First-principles data

When O substituting for N (next to 1 Al and 3 Ga) in Ga3AlN4 in Pmm2 (1 in 16) is calculated with DSH, the calculated widest gap near the Fermi level is 3.321 eV and the calculated gap between filled and empty levels is 0.000 eV. As measured, Ga3AlN4 (alloy, P63mc) has a band gap of 3.95 eV (film, 106 nm, 300 K, spectroscopic ellipsometry). When the (0001) surface of CuZnAs in P-3m1 (21.6 Å film) is calculated with r2SCAN, the density of states within about 0.2 eV of the Fermi level is 0.401 states/eV per atom.